free-standing α-Al$_2$O$_3$(01$\bar{1}$2) slab (corundum, R$\bar{3}$c) with 8 cation layers, 1 O removed from each face of the 24 Å² slab cell with 2 Cl added for each one, indexed using cell edges of 4.8, 4.8 and 13.0 Å by r²SCAN+rVV10 (remark: not checked against measurements) -> effective coordination number in cation layer 1 (counted from the surface, mean of both faces) 4.8, effective coordination number in cation layer 2 (counted from the surface, mean of both faces) 4.8, effective coordination number in cation layer 3 (counted from the surface, mean of both faces) 5.7, effective coordination number in cation layer 4 (counted from the surface, mean of both faces) 5.8
tetragonal NTi$_2$ (P4$_2$/mnm), anti-rutile-type structure by RPBE -> lattice constant a 4.985 Å, lattice constant c 3.052 Å; vs experiment: a = 4.945, c = 3.034 Å (diffraction)
hexagonal Co (P6$_3$/mmc), step along [1-210] (that of faces tilted towards (10-10)) on the (10-11) surface, (40$\bar{4}$3) vicinal slab, no reconstruction, step height 1 layer, terrace width 17.0 Å, short first interlayer spacing on the terrace, second-lowest-energy step-edge termination (PBEsol), minimum coordination number 6 at Co by LDA on rescaled PBEsol geometries (remark: the same calculation in r2SCAN+rVV10 missed its lab check; depends on the convention for the terraces' area, here their perpendicular projection) -> step formation energy per period 547 meV, step formation energy per length 225.1 meV/Å
quartz (O$_2$Si) (P3$_2$21), Al replacing Si paired with C replacing Si, lowest-energy configuration for each charge state by DFT-HSE06 (remark: the supercell may bias an open shell's anisotropy; not checked against measurements) -> change in formation energy at a hydrostatic volume change of -1.5% (charge +1, Fermi level at the valence band top) -8 meV, change in formation energy at a hydrostatic volume change of +1.5% (charge +1, Fermi level at the valence band top) 14 meV, change in formation energy at -2% biaxial strain in the (001) plane (charge +1, Fermi level at the valence band top) -25 meV, change in formation energy at +2% biaxial strain in the (001) plane (charge +1, Fermi level at the valence band top) 35 meV, change in formation energy at -1% strain under uniaxial stress along [100] in the most favourable orientation (charge +1, Fermi level at the valence band top) -40 meV, change in formation energy at +1% strain under uniaxial stress along [100] in the most favourable orientation (charge +1, Fermi level at the valence band top) -12 meV
bare, unpassivated (001) surface of the C54 polymorph of TiSi$_2$, surface Ti atom (bonded to 7 Si, and to O of the adsorbate; level with the adsorbate-free surface's top heavy atom) beside intact adsorbed HCHO, adsorbed at a surface density of 0.64 × 10¹⁴ per cm² by r²SCAN on r²SCAN+rVV10 geometries (remark: the thin slab distorts; the surface is metastable, as it has a lower form) -> Bader charge of Ti (ground state) 1.30 e, Bader charge of Ti (with the core hole, counting its charge) 0.90 e
unmodified aluminum (111), ordered monolayer of the amine C18H39N (R-NH2 → RNH2*, R = octadecyl), 3.63 molecules/nm², 1 per cell by r²SCAN+rVV10 on rev-vdW-DF2 geometries (remark: not checked against measurements) -> work function of the uncoated surface 4.17 eV
bare RuAl (110) substrate, F atom (bonded to Al and 2 Ru of the surface) of reacted SF4 (split into FS (on Ru), F (on Al) and 2 × F (on Al and Ru)), adsorbed at a surface density of 1.00 × 10¹⁴ per cm² by PBEsol ΔSCF on r²SCAN+rVV10 geometries (remark: not checked against measurements; other products may be lower) -> core-level F 1s binding-energy shift (relative to F bonded to S in gaseous SF4, a mean over 4 such atoms, after adding the adsorbate-free surface's work function) -4.78 eV
InP (F$\bar{4}$3m), ordered alloy with Be on 1 of 8 In sites, neutral In$_7$BeP$_8$ supercell, space group F$\bar{4}$3m, uniaxial tension along [111], all other stress components relaxed by RPBE -> true tensile stress (at 20% tensile strain) 7.35 GPa
amorphous Ga$_2$O$_3$ (a-Ga$_2$O$_3$), O atom (neighbours Ga at 1.86 Å (which has 5 O), Ga at 1.86 Å (4 O), Ga at 1.89 Å (5 O)), pristine, quenched model 8 by DFT-r2SCAN (remark: not checked against measurements; a learned potential made the glass) -> initial-state O 1s binding-energy shift (relative to its element's mean in the defect-free film) -0.28 eV
Rh(111) (clean), band of the C-H stretch of CH3 bonded to two Rh (the lower in wavenumber of 2 such; one mode per cell) at the reacting site after the step OMe* → O* + CH3* (earlier: OMe is adsorbed alone), 1.0 nm² per periodic cell by rev-vdW-DF2 (remark: such values missed their lab check in r2SCAN+rVV10; the product may have lower forms) -> harmonic wavenumber 2446 cm-1
indium gallium oxide (amorphous, 2 In per 1 Ga), O atom (bonded to 1 In and 2 Ga; 2.78 Å from the defect) at an O vacancy holding two H (charge +2; as one H on metal and a hydroxyl; the missing O was bonded to 2 In and 2 Ga; nearest metals Ga at 1.9 Å, In at 2.2 Å, In at 2.3 Å, Ga at 3.3 Å and Ga at 3.5 Å) by DFT-r2SCAN (remark: such values missed their lab check; a learned potential made the glass) -> quadrupole coupling C_Q of ¹⁷O 5.24 MHz, field-gradient asymmetry η 0.50
Si(100)-(2×1):F with one F on each dimer atom, etch step (*Si)2(*SiF)CF + F(g) → (*Si)2CF2 + *SiF• (F• breaking the C-Si dimer bond, from the C side; C in place of the reacting Si atom), 1.18 nm² slab cell by r²SCAN+rVV10 (remark: other bonds change too) -> zero-point correction to the reaction energy (from the separated reactants to the product) 0.06 eV
cubic Mo (Im$\bar{3}$m), randomly placed V atoms on Mo sites, 25.0 defects per 100 lattice sites by DFT-PBEsol -> density of states at the Fermi level 0.52 states/(eV atom)
amorphous In$_2$O$_3$ (a-In$_2$O$_3$), In atom (neighbours O at 2.09, 2.13, 2.16 and 2.19 Å; H at 1.84 Å; nearest metal In at 3.19 Å; 1.84 Å from the defect) at an O vacancy with one H 2.5 Å away (charge -1; as H on metal; the missing O was bonded to 3 In; the metals nearest to the vacant site are In at 1.7 Å, In at 2.0 Å, In at 2.5 Å, In at 3.3 Å and In at 4.0 Å) by r²SCAN ΔSCF (remark: not checked against measurements; a learned potential made the glass; it may ionize in a larger cell; metals trap two of the electrons, and in HSE06 such forms are almost never as stable as charge +1; without the cell's charged background, about 0.2 eV higher per unit of positive charge) -> core-level In 3d binding-energy shift (relative to its element's mean in the defect-free film) 0.04 eV
CH(ads) on CH$_3$C-precovered Ir(111) with a CH$_3$C areal density of 5.8 × 10^14 cm⁻², slab cell with a surface area of 1.03 nm² by RPBE//rev-vdW-DF2 (remark: the same calculation in rev-vdW-DF2 missed its lab check on clean surfaces) -> formation energy (against CH4(g) and H2(g)) 1.30 eV, change in adsorption energy from the clean surface (positive if weaker) 0.48 eV
CH$_3$CH$_2$CH$_3$* → CH$_3$CH$_2$CH$_2$* + H* step on the (001) face of Al/Cu-terminated η2-CuAl, indexed with b < c < a by RPBE//rev-vdW-DF2 -> energy of the transition state relative to the gas-phase reactant 1.67 eV